Calculated properties

| crystal | symmetry | case | experiment | method | result |
|---|---|---|---|---|---|
| Y2Co3Ni | R-3m | - | - | DFT (r2SCAN) | average volume per atom 15.5 Å³ per atom |
| monoclinic KLi2TaSi4O12 | C2 | - | - | DFT (r2SCAN) | Wulff area fraction of the main facet family 72 % |
| monoclinic Zr2TeO7 | P2_1/c | - | - | DFT (r2SCAN) | formation energy from the elements -2.57 eV/atom |
| monoclinic Ca13Al14 | C2/m | - | - | DFT (r2SCAN) | mean E_vac for a set of vacancies 0.73 eV |
| tetragonal Ir4BeB3 | I4/mcm | (001) facet | - | DFT-PBEsol | workfunction 4.37 eV |
| cubic Ge12Si5 | Fd-3m | (111) facet, slab: large | - | the study of adsorption in HSE06+D4 (starting from r2SCAN's structures) | H* adsorption energy ΔE_ads (hybrid DFT, HSE06+D4) -0.29 eV |
| tetragonal TiRe2 | I4/mmm | - | - | DFT (r2SCAN) | formation energy from the elements -0.40 eV/atom |
| monoclinic Ag8HgV7F48 | P2_1/m | - | - | DFT (r2SCAN) | average volume per atom 14.8 Å³ per atom |
| orthorhombic In8AlAs9 | Cmc2_1 | - | - | the study of doping limits (r2SCAN+rVV10, against HSE06's band edges) | p-type doping limit relative to the valence band maximum -0.65 eV; n-type doping limit below the conduction band minimum -0.93 eV |
| VMo2CrAl6Si2 | P1 | - | - | DFT (r2SCAN) | formation energy from the elements -0.27 eV/atom |
| tetragonal Fe7Co4Ga | P4/mmm | - | - | DFT (r2SCAN) | average volume per atom 11.7 Å³ per atom |
| zinc-blende cadmium(II) telluride | - | (110) facet | ionisation energy = 5.8 eV ((110) face); CdTe (F-43m): electron affinity = 4.28 eV | r2SCAN+rVV10 | semi-local DFT electron affinity (EA) 4.33 eV; semilocal IP 5.51 eV |
| SrGa2S4 | Fddd | - | - | HSEsol | magnetic moment per atom 0.00 μB per atom |
| monoclinic B9C2N9 | Cm | - | - | r2SCAN+rVV10 | bulk elastic modulus 146 GPa |
| monoclinic BaAl2ZrO6 | C2/c | - | - | hybrid DFT (HSE06) | calculated bandgap energy 6.38 eV |
| LiSr2BiSe | P63/mmc | - | - | DFT (r2SCAN) | r2SCAN-calculated ε_inf 6.98 |